DFT results

Compound & Space group & System & Functional & Remark & Result & experiment \\
\hline
MgScPt$_{6}$ & P4/mmm & - & DFT (PBEsol) & - & mean density of states in a window of roughly ±0.4 eV centred on E$_{F}$ 0.700 states/eV per atom & - \\
CdZnGeO$_{4}$ & Cm & - & r2SCAN-L & doubtful: it includes the strain energy of another functional's geometry & formation energy -1.50 eV/atom & - \\
SrAs$_{2}$Se$_{4}$ & P1 & - & TM & - & directionally averaged hole effective mass (harmonic mean) 1.153 mₑ & - \\
hexagonal gallium monotelluride & - & - & HSE06+D3(BJ) & - & theoretical widest band gap in the vicinity of the Fermi level 0.565 eV; theoretical gap between the highest occupied and lowest unoccupied levels 0.565 eV & GaTe (P63/mmc): smallest direct gap 1.45 eV (film, optical transmission) \\
TiClI$_{2}$ & Ama2 & point defect Zr$_{\mathrm{Ti}}$, 1 in 8 & r2SCAN meta-GGA & doubtful: it includes the strain energy of another functional's geometry & ΔE$_{sub}$ -1.15 eV & - \\
LuPt2Si2 & P4/nmm & - & DFT-LDA & - & mean density of states in a window of roughly ±0.4 eV centred on E$_{F}$ 0.446 states/eV per atom & - \\
NbMnRuIr & F$\bar{4}$3m & - & DFT (PBEsol) & - & elastic constant C$_{12}$ 206.8 GPa; elastic constant C$_{44}$ 132.2 GPa; largest on-site spin moment 3.690 μB; ν$_{VRH}$ 0.329; longitudinal sound velocity v$_{l}$ (polycrystalline) 5.456 km s⁻¹; v$_{t}$ (polycrystal) 2.757 km s⁻¹ & - \\
Sr$_{2}$Pd$_{2}$Bi$_{3}$ & C2/m & - & r2SCAN meta-GGA & - & closest atom–atom distance 2.847 Å & - \\
Co$_{2}$NiCuAl$_{4}$ & Amm2 & point defect Cu$_{\mathrm{Ni}}^{0}$, 32-atom cell, from the pure elements & MACE-MPA-0 (machine-learned potential) & - & E$_{form}$ 0.92 eV & - \\
LiLuSTe & P3m1 & (11$\bar{2}$0) surface, 10.2 Å film & HSE06 hybrid DFT & - & E$_{vac}$ − E$_{CBM}$ 2.79 eV & - \\
RuNiCu$_{2}$ & R3m & - & r2SCAN meta-GGA & - & bulk modulus B$_{0}$ 209 GPa & - \\
yttrium oxyorthogermanate & C2/c & point defect Si$_{\mathrm{O}}$ (site 5 of 5), 1 in 20 & r2SCAN+rVV10 & - & ΔE$_{sub}$ 7.83 eV & - \\
YPdAs & P31m & neutral As vacancy (next to 3 Pd and 6 Y), 27-atom cell & r2SCAN meta-GGA & - & average outward breathing displacement of the defect's nearest neighbours 0.004 Å; max. displacement of host atoms 0.108 Å & - \\
Pt2AgZn2 & - & (100) film, about 7 Å thick (on the ordered crystal's own axes), with Rh for the outermost Pt & HSE06 hybrid DFT & - & electron work function 4.23 eV & - \\
Y3ZnN & Cmcm & - & r2SCAN meta-GGA & - & volume 21.5 A^3/atom & - \\
Sc$_{5}$PdNi$_{4}$ & P4/mmm & (110) surface, 6.7 Å film & r2SCAN meta-GGA & - & surface formation energy 1.41 J/m² & - \\
CaCuBi & P4/nmm & (100) surface, 11.3 Å film & TM & doubtful: it includes the strain energy of another functional's geometry & surface formation energy 0.82 J/m² & - \\
Sc$_{2}$BiSbSe$_{6}$ & Cm & - & rev-vdW-DF2 & doubtful: it includes the strain energy of another functional's geometry & formation energy -1.00 eV/atom & - \\
Ta$_{2}$RuCoSi$_{2}$ & R$\bar{3}$m & - & DFT-LDA & doubtful: it includes the strain energy of another functional's geometry & formation energy -0.17 eV/atom & - \\
hcp gold & P6$_{3}$/mmc & (11$\bar{2}$0) surface, 8.5 Å film & HSE03 & doubtful & mean density of states in a window of roughly ±0.2 eV centred on E$_{F}$ 0.174 states/eV per atom & - \\
Cs3Bi2 & C2/c & - & HSE06 hybrid DFT & - & mean density of states in a window of roughly ±0.4 eV centred on E$_{F}$ 0.846 states/eV per atom & - \\
Ba$_{2}$SH$_{2}$ & P$\bar{3}$m1 & - & WC & - & m$_{e}$* 0.69 mₑ & - \\
Ga$_{3}$AlN$_{4}$ & Cm & (010) surface, 4.7 Å film & PBE0@PBE & - & ionization energy 6.72 eV & - \\
In2Si2O7 & C2/m & Te substituting for In, 1 in 10 & BLYP & doubtful: it includes the strain energy of another functional's geometry & ΔE$_{sub}$ 3.91 eV & - \\
TiNb5C2N4 & P1 & B substituting for C (next to 6 Nb), 1 in 8 & r2SCAN+D3(BJ)-ATM & doubtful: it includes the strain energy of another functional's geometry & ΔE$_{sub}$ 0.23 eV & - \\
Sr$_{2}$Rh & Fm$\bar{3}$m & (110) surface, 10.2 Å film & optB88-vdW & - & electron work function 1.80 eV & - \\
PbCd$_{5}$S$_{3}$Te$_{3}$ & Cm & point defect V$_{\mathrm{S}}^{0}$ (site 2 of 3), 36-atom cell & HISS & - & theoretical widest band gap in the vicinity of the Fermi level 1.919 eV; theoretical gap between the highest occupied and lowest unoccupied levels 1.919 eV & - \\
MnCo5 & P4/mmm & (101) surface, 11.9 Å film & DFT (PBEsol) & doubtful & magnetization M 1.25 μB per atom & - \\
Hf2Pd2Au & Cmcm & (001) surface, 9.7 Å film & HSE06 hybrid DFT & doubtful: it includes the strain energy of another functional's geometry & surface formation energy 1.62 J/m² & - \\
Sb$_{2}$AsSe$_{2}$ & C2/m & - & PBEsol+D3(BJ) & - & mean density of states in a window of roughly ±0.2 eV centred on E$_{F}$ 0.033 states/eV per atom & - \\
Ti$_{6}$Cu$_{5}$Al & P4mm & point defect Al$_{\mathrm{Ti}}^{0}$ (site 5 of 6), 48-atom cell & r2SCAN meta-GGA & - & max. displacement of host atoms 0.081 Å & - \\
Ba$_{7}$Sr$_{4}$Ca & - & (10$\bar{1}$0)-oriented slab, about 12 Å thick (on the ordered crystal's own axes), with K for the outermost Ba & HSE06 hybrid DFT & - & theoretical energy band gap 0.00 eV & - \\